First-principles data

TiV<sub>3</sub>O<sub>8</sub> (space group P1), Fe at the vanadium position (site 1 of 3), substituted fraction x = 1/9; DFT (PBEsol) (remark: doubtful: it relaxed to a cell whose proportions differ from the given one's by over 8%); substitution energy E<sub>sub</sub>: 3.39 eV
ordered TiSi<sub>0.5</sub>Ge<sub>1.5</sub> (space group Pm); SG4 (remark: doubtful: the average over energy may be far from the value at the Fermi level itself, and can even change the other way); DOS near E<sub>F</sub> (about ±0.4 eV): 0.341 states/eV per atom
Be<sub>2</sub>Cd<sub>2</sub>Zn<sub>3</sub>S<sub>7</sub> (space group Cm), Cu at the Cd position (site 2 of 2), substituted fraction x = 1/6; vdW-DF2 (remark: doubtful: the moment doesn't fit the electron count, so bands are partly filled on this k-mesh); total spin moment per cell: 0.891 μB; largest local magnetic moment (spin contribution): 0.294 μB
YbCrO3 (space group Pnma); DFT (PBEsol) (remark: doubtful); unit-cell parameter a: 5.491 Å; length of lattice vector c: 5.113 Å [experiment: a = 5.489, b = 7.471, c = 5.183 Å (powder, X-ray diffraction, on the paper's own axes)]